Formula  Symmetry  Method  Remark  net magnetization [μ_B/atom]  observed
LiCa3OsO6  No. 167  DFT (r2SCAN)  in its own antiferromagnetic order  0.00  -
Ba3Gd2P4S16  No. 60  BEEF-vdW  in its own antiferromagnetic order  0.00  -
V5Si3  I4/mcm  OFR2  -  0.00  -
bcc Fe  -  vdW-DF3-opt2  -  2.15  saturation moment per atom = 2.22 μB (ground state)
Zr2Ga  No. 140  HSE06+D3  -  0.00  -
CuAl2-type FeGe2  -  rVV10  in its own antiferromagnetic order  0.00  -
skutterudite CeFe4P12  -  vdW-DF3-opt2  -  0.00  -
GdAgGe  P-62m  hybrid DFT (HSE06)  in its own antiferromagnetic order  0.00  -
CrCl3  C2/m  PBE0  -  0.75  CrCl3 (R-3): saturation moment per atom = 0.72 μB (in a saturating field, magnetometry)
spinel ZnCr2Se4  -  DFT-PBE  -  0.86  saturation moment per atom = 0.82 μB (spinel, in a saturating field, 5 K, magnetometry)
USi2  I41/amd  r2SCAN+D3  -  0.80  -
Ca3Cr2Si3O12  Ia-3d  LAK  in its own antiferromagnetic order  0.00  -
Fe7C3  No. 62  PBE+D3  -  1.16  -
EuZnGeS4  Fddd  r2SCAN+D4  -  0.50  -
rutile-type RuO2  -  r2SCAN+D4  in its own antiferromagnetic order  0.00  -
CeSn3  No. 221  revPBE+D3  in its own antiferromagnetic order  0.00  -